Computed values

compound  space group  system  experimental value  method  remark  result
monoclinic C$_{14}$H$_{8}$Se$_{2}$  P2$_{1}$/c  at 1.5 GPa  C14H8Se2 (P21/c) at ambient pressure: volume = 12.07 Å³/atom (298 K, diffraction)  PET-OMAD-S+D3(BJ) (machine-learned potential)  -  mean atomic volume 9.9 Å³ per atom
tetragonal TiV$_{2}$N  P4/nmm  -  -  PBEsol+DMFT  -  largest long-lived d-shell local moment in the paramagnetic state 0.341 Bohr magnetons; maximum instantaneous local moment of a d shell 1.915 Bohr magnetons; QP mass enhancement 1.338
Cd7S2Se2Te3  C2/m  -  -  PBEsol  -  calculated bandgap energy 0.00 eV
tetragonal LiCd$_{2}$GaS$_{4}$  I$\bar{4}$  at the lattice parameters of LiCd$_{2}$GaSe$_{4}$  -  PBEsol  -  calculated direct gap E$_{g}$,dir 1.467 eV
rhombohedral Mg$_{2}$Hf$_{7}$O$_{16}$  R$\bar{3}$  -  -  SevenNet-0 (machine-learned potential)  -  E$_{form}$ -3.36 eV/atom
Mg6SnSiNF  F-43m  -0.8% uniaxial strain along [111]  -  HSE06  -  mean atomic volume 16.3 Å³ per atom
Cs2SrSnGeSe4  Cm  -  -  mBEEF  -  average electron effective mass 0.46 mₑ
Ga3AlPSb3  R3m  -  -  r²SCAN+D4  -  average DOS within approximately ±0.2 eV of the Fermi level 0.032 states/eV per atom
orthorhombic CI$_{2}$Se$_{4}$  Pna2$_{1}$  at 2 GPa  -  HISS  -  calculated direct gap E$_{g}$,dir 2.597 eV; directionally averaged hole effective mass (harmonic mean) 1.432 mₑ
orthorhombic MnFe  Cmmm  (010) in-plane biaxial strain of -1.2%  -  r2SCAN  doubtful: it relaxed to a cell whose proportions differ from the given one's by over 8%  mean atomic volume 13.1 Å³ per atom
orthorhombic TiMo$_{2}$NbTe$_{8}$  Pmm2  -  -  vdW-DF2  doubtful: it includes the strain energy of another functional's geometry  E$_{form}$ -0.12 eV/atom
hexagonal Sr$_{2}$NiPd  P6$_{3}$/mmc  -  -  r²SCAN+rVV10  -  E$_{form}$ -0.25 eV/atom
orthorhombic ordered Mg$_{0.4}$Cd$_{0.6}$S$_{0.6}$Se$_{0.4}$  Imm2  +0.5% axial strain in the [001] direction  -  TASK  -  calculated direct gap E$_{g}$,dir 2.928 eV
monoclinic HfZrPtTe$_{6}$  Cm  -  -  SCAN+rVV10  doubtful: it includes the strain energy of another functional's geometry  E$_{form}$ -0.73 eV/atom
SiGeS4  I-4  -  -  MVS  -  calculated bandgap energy 3.32 eV
Nb2Rh2InSb  I-42d  -  -  LDA  doubtful: it includes the strain energy of another functional's geometry  E$_{form}$ -0.43 eV/atom